compound & space group & theory & result & experiment \\
\hline
tetragonal BaS₂ & No. 140 & r2SCAN + spin-orbit coupling & r2SCAN band gap with spin-orbit coupling 1.78 eV & BaS2 (C2/c): band gap = 2.72 eV (nanostructure, diffuse reflectance) \\
orthorhombic Li₂CuNbS₄ & No. 31 & r2SCAN & E above hull 35 meV atom⁻¹; atomisation energy per atom 4.27 eV/atom; density 3.01 g/cm3 & - \\